Calculated properties

Formula, Symmetry, System, Theory, Remark, Result, lab value
AlSb, -, 2D slab, DFT (PBEsol), -, lattice constant a 3.328 Å; height between the outermost atoms 6.184 Å, -
Li₂BiNbO₆, R-3, -, BLYP, -, theoretical smallest direct gap 1.440 eV, -
TaMo2SbN2, P4mm, "(110) surface, 4.4 Å film", DFT (PBEsol), -, density of states within about 0.2 eV of the Fermi level 0.732 states/eV per atom, -
MgPd, -, "film with its surfaces parallel to the (110) planes, ~9 Å thick, outermost Mg replaced by In", DFT-LDA, -, work function 4.8 eV, -
Nb, Im-3m, "Mn on a lattice site (MnNb), x_Mn = 12.5%", WC, -, density of states within about 0.4 eV of the Fermi level 1.103 states/eV per atom, -
β-Si3N4, P63/m, -, DFT (PBE), -, volume 11 Å³/atom, volume 10.42 Å³/atom (diffraction)
Ge₆Si, C2/m, "neutral Ge vacancy (VGe) (site 5 of 6), 42-atom supercell", PBE0, doubtful, net spin moment of the cell 1.993 μB, -
(110)-oriented TiSnS₄ surface, Imma, 7.6 Å thick, MACE-MPA-0+D3(BJ) (machine-learned potential), -, surface energy 0.6 J/m2, -
Ga2SeS, P3m1, -, PBE+D3(BJ), -, volume 23 Å³/atom, -
(010)-oriented SnPb₂Mg₃Se₆ surface, C2/m, 18.5 Å thick, PBE0@PBE, -, theoretical smallest direct gap 1.490 eV, -
(11-20)-oriented FeCoNi surface, P3m1, 6.1 Å thick, DFT-LDA, -, magnetic moment 1.7 μB/atom, -
zinc-blende InP, F-43m, -, DFT (PBE), -, volume 26 Å³/atom, volume 25.03 Å³/atom (diffraction)